| compound | space group | case | functional | remark | result | experiment |
|---|---|---|---|---|---|---|
| spinel cobalt(II,III) oxide | - | - | r2SCAN+D4 | the highest polar mode's | νTO(Γ) 658 cm-1 | - |
| Gd₂CuO₄ (gadolinium cuprate) | I4/mmm | - | HSE06 | - | heat of formation -2.72 eV per atom | - |
| MnI2 | P-3m1 | - | BLYP | it relaxed far from the starting structure | theoretical minimum direct band gap 1.61 eV | MnI2 (P-3m1): band gap = 4.4 eV (film, 1 layer, scanning tunnelling microscopy and spectroscopy) |
| Li₂ZnGe | F4̄3m | - | MS2 | - | lattice parameter a 6.058 Å | a = 6.114 Å (cubic, single crystal, 173 K, single-crystal X-ray diffraction) |
| monoclinic barium orthotitanate | - | - | r2SCAN0 | - | heat of formation -3.32 eV per atom | formation enthalpy = -3.3211 eV/atom (298 K) |
| AgAsSe2 | R-3m | - | r²SCAN | - | cohesive energy E_coh 2.78 eV per atom | - |
| Nb₅Ga₃ | I4/mcm | - | PET-OMATPES (a learned potential that was trained on r2SCAN), at its own relaxed structure and not DFT's | - | mean atomic volume 17.0 Å3/atom | volume = 16.78 Å³/atom (diffraction) |
| zinc-blende ZnS | F4̄3m | single point on the r2SCAN geometry | r2SCAN with independent particles and G0W0's gap, at 589 nm | - | index of refraction 2.32; birefringence Δn 0.000 | refractive index = 2.25 (zincblende, at 10600 nm); ZnS (wurtzite, P63mc): size of the birefringence = 0.02 |
| YAB (YAB) | - | - | vdW-DF3-opt2 | - | mean atomic volume 9.1 Å3/atom | volume = 9.02 Å³/atom (diffraction) |
| K₂Si₂O₅ (potassium disilicate) | Cc | - | HSE06 | - | theoretical energy band gap 6.10 eV | - |
| Mn2Mo3O8 | P63mc | - | vdW-DF3-opt2 | - | spin moment at the Mn site 3.85 Bohr magnetons; spin moment at the Mo site 0.01 Bohr magnetons | ordered moment = 4.2 μB (for Mn, 2 K, neutron powder diffraction) |
| stannite copper zinc germanium selenide | - | - | r2SCANh | - | mean atomic volume 21.7 Å3/atom | volume = 21.73 Å³/atom (diffraction) |
| scheelite-type calcium molybdate | - | - | r2SCAN0 | - | mean atomic volume 12.8 Å3/atom | volume = 12.99 Å³/atom (298 K, diffraction) |
| RbC8 | Fddd | - | LAK | - | heat of formation -0.05 eV per atom | formation enthalpy = -11.6 kcal/mol (298 K) |
| VCl3 | R-3 | - | rev-vdW-DF2 | - | spin moment at the V site 1.70 Bohr magnetons | - |
| rock-salt magnesium oxide | - | - | BLYP | - | longitudinal wave velocity vl 9.30 km/s; shear wave velocity 5.74 km/s; θD 875 K | longitudinal speed of sound = 9.661 km/s (periclase, polycrystal, 298 K, ultrasonic interferometry), transverse speed of sound = 6.041 km/s (periclase, single crystal, 298 K, isotropic average from single-crystal data), Debye temperature = 950 K (from elastic constants, approximate value) |
| LaRh | Cmcm | - | revTPSS | - | lattice parameter a 3.942 Å; b 11.166 Å; cell parameter along the c axis 4.178 Å | - |
| CdSb (cadmium antimonide) | Pbca | - | RPBE | - | heat of formation -0.07 eV per atom | formation enthalpy = -14.4 kJ/mol (298 K) |
| body-centered tetragonal indium | - | - | BLYP | from a calculation that gave no moduli | C11 31.9 GPa; C12 18.2 GPa; C13 21.9 GPa; C33 23.0 GPa; C44 0.5 GPa; C66 2.8 GPa | C11 = 45 GPa, C12 = 39.5 GPa (single crystal, 293 K), C13 = 40.5 GPa (single crystal, 293 K), C33 = 44.4 GPa (single crystal, 293 K), C44 = 6.55 GPa (single crystal, 293 K), C66 = 12.2 GPa (tetragonal, single crystal, 300 K, adiabatic) |
| hexagonal Laves phase GdRu₂ | - | - | r2SCAN0 | - | lattice parameter a 5.255 Å; cell parameter along the c axis 9.054 Å | a = 5.271, c = 8.904 Å (MgZn2 type) |
| huanzalaite (magnesium tungstate) | - | - | r2SCANh | - | highest phonon frequency as q → 0 including the nonanalytic term 942 cm-1 | - |
| Fe2CoGa | F-43m | - | vdW-DF2 | - | magnetic moment per atom 1.35 μB/atom | Fe2CoGa (L2_1, Fm-3m): saturation moment per atom = 1.27 μB |
| Na₂Ti₂Sb₂O | I4/mmm | - | BEEF-vdW | - | lattice parameter a 4.187 Å; cell parameter along the c axis 16.698 Å | a = 4.144, c = 16.561 Å (anti-K2NiF4 type) |
| trippkeite (copper(II) metaarsenite) | - | - | LDA | the highest polar mode's | νTO(Γ) 734 cm-1 | - |
| Pr2Te4O11 | C2/c | - | PBE+D3 | - | lattice parameter a 12.742 Å; b 5.271 Å; cell parameter along the c axis 16.367 Å; interaxial angle β 106.05 ° | - |
| NaV2O5 | Pmmn | - | r2SCAN+U | in its own antiferromagnetic order | magnetic moment per atom 0.00 μB/atom | - |
| rutile tin dioxide | - | - | PBE | the highest of several in any direction | zone-centre longitudinal optic mode frequency 681 cm-1 | - |
| Co₂FeGa | Fm3̄m | - | MS2 | - | mean atomic volume 11.3 Å3/atom | volume = 11.80 Å³/atom (diffraction) |
| RuIn₃ | P4₂/mnm | - | rev-vdW-DF2 | - | longitudinal wave velocity vl 4.35 km/s; shear wave velocity 2.47 km/s; θD 287 K | Debye temperature = 258 K (single crystal, calorimetric, specific heat) |
| CsYTe₃O₈ | R3̄ | - | r²SCAN | - | heat of formation -1.82 eV per atom | - |
| YAu₃ | Pmmn | - | vdW-DF-cx | - | mean atomic volume 19.3 Å3/atom | - |
| vacancy-ordered double perovskite cesium tellurium bromide | - | - | SCAN | - | theoretical energy band gap 2.14 eV | optical gap = 1.9 eV (powder, absorption edge) |